Computed values

Li3CdTaO5 in No. 2; HSE06 hybrid DFT; computed minimum direct energy gap 5.13 eV
SrAl2O4 in Pnma; r2SCAN meta-GGA; optical dielectric constant calculated with r2SCAN 3.41
ScSBr in No. 216; DFT (PBEsol); atomic volume 26 Å³/atom
Li2Lu2Cu2P3 in No. 164; r2SCAN meta-GGA; net spin moment 0.0 μB/atom
NiPdAl2 in No. 225; DFT (PBE); ρ 6.78 g/cm3; energy relative to the most stable decomposition products 57 meV/atom; cohesive energy (E_coh) 4.56 eV/atom; DOS(EF) 0.38 per eV per atom
wurtzite ZnS in P63mc; HSE06 hybrid DFT; computed minimum direct energy gap 3.44 eV [experimental value: band gap 3.87 eV]
BaIrSi3 in No. 107, (103) surface; DFT (PBE); specific surface energy 0.9 J m-2
Ra2Ba6Pt3P3 in No. 146; r2SCAN meta-GGA; net spin moment 0.0 μB/atom
Cr3GaB4 in Pmmm; r2SCAN meta-GGA (remark: the magnetic order is undecided); net spin moment 0.0 μB/atom
Zr2TlP in No. 166; r2SCAN+rVV10; atomic volume 21 Å³/atom
LaIrGe2 in Immm; DFT (PBEsol); atomic volume 20 Å³/atom
Tl2SnCl6 in No. 225, (111) surface, against: GaAs; band alignment (HSE06, as a correction to r2SCAN+rVV10); ΔEc relative to GaAs (HSE06) -0.61 eV; Ev(GaAs) − Ev at the HSE06 level 2.63 eV; minimum band offset relative to GaAs (HSE06) -0.61 eV
CaB2 in No. 191; DFT (PBE); ρ 2.80 g/cm3; energy relative to the most stable decomposition products 187 meV/atom; cohesive energy (E_coh) 4.94 eV/atom; DOS(EF) 0.32 per eV per atom
SrSnAs2 in No. 140; r2SCANh; net spin moment 0.0 μB/atom
CuGaSe2 doped to 10^19 cm⁻³ with phosphorus and grown in a hydrogen ambient (10^0 bar, 850 °C, anion share 0.1, copper share 1); VASP (PBEsol); acceptor energy level 0.0408 eV; thermodynamic supersaturation -0.258 eV
TiNiSi-type ScRuSi, (101) surface; PET-MAD (on structures that it relaxed, not DFT); MLIP activation barrier Ea for N2 dissociation from the gas phase at MLIP-optimized geometries 0.15 eV; MLIP activation barrier Ea for dissociation of adsorbed N2 at MLIP-optimized geometries 1.47 eV
K2WO4 in C2/m; r2SCAN meta-GGA; ρ 4.24 g/cm3; energy relative to the most stable decomposition products -105 meV/atom; cohesive energy (E_coh) 5.38 eV/atom [experimental value: density 4.208 g/cm³ (monoclinic)]
Zn2SiO4 in No. 70; r2SCAN meta-GGA; formation energy from the elements -2.2 eV/atom [experimental value: Zn2SiO4 (willemite, R-3): formation enthalpy -1645 kJ/mol (298 K)]
Be4Al5B11O28 in P2; DD-r2SCANH; DD-r²SCANH Eg(min. direct) − Eg(fundamental) 0.00 eV
LaSnSb2 in No. 129; r2SCAN meta-GGA; ρ 6.92 g/cm3; energy relative to the most stable decomposition products 134 meV/atom; cohesive energy (E_coh) 3.71 eV/atom; DOS(EF) 0.57 per eV per atom
YIrGe2 in Immm, (001) surface; r2SCAN meta-GGA (remark: on (001), nearest to Ge and Y); final-state energy for CH4 dissociation onto adjacent sites (r2SCAN) 0.24 eV
NbRe (B2) with Re richness of 0; VASP (PBEsol); ⟨γ⟩ 2.39 J m-2; work function spread 265 meV; average surface stress f 0.970 N/m
Zn-doped GaSe (10^17.5 cm⁻³) grown at 900 °C with an anion share of 0.65; VASP (PBEsol with hybrid band edges); common logarithm of the number of holes per cubic centimeter 14.35; log10 of the solubility limit in cm⁻³ 18.68; thermodynamic supersaturation -0.496 eV
PbCu2SiS4 in No. 144; r2SCAN meta-GGA; ρ 5.09 g/cm3; energy relative to the most stable decomposition products 60 meV/atom; cohesive energy (E_coh) 3.91 eV/atom [experimental value: PbCu2SiS4 (α, trigonal): density 5.0664 g/cm³ (calculated from X-ray cell)]
GaN: the GaN(10−10) surface with 1 B and 2 O added, and 1 N removed, structure 28b836; our DFT code (PBEsol); energy relative to the initial configuration -5.64 eV
0.5% tensile-strained H/Si2/H slab with a 2D electron density of 1.7×10¹³ cm⁻²; r2SCAN meta-GGA; Stark-effect gap shift ΔEg -6 meV; gate voltage 2.41 V; capacitive effective thickness 1.66 nm
PbThV2O8 in I-4; r2SCAN meta-GGA; computed electronic band gap 2.6 eV
Sc2Hf in No. 12; r2SCAN meta-GGA; ρ 6.25 g/cm3; cohesive energy (E_coh) 4.79 eV/atom; DOS(EF) 0.754 per eV per atom
Ti6CCl12 in No. 148; r2SCAN+rVV10; net spin moment 0.0 μB/atom
Sc2SnC MAX phase, (10-12) surface; r2SCAN meta-GGA; workfunction 2.9 eV
YBi2O4I in No. 123, (001) surface; r2SCAN+rVV10; ionization energy (IE) calculated with a semilocal XC functional 6.88 eV; EA (semi-local DFT) 5.03 eV
TiAl3-type TaPd3; r2SCAN meta-GGA; atomic volume 15 Å³/atom [experimental value: volume 15.01 Å³/atom (diffraction)]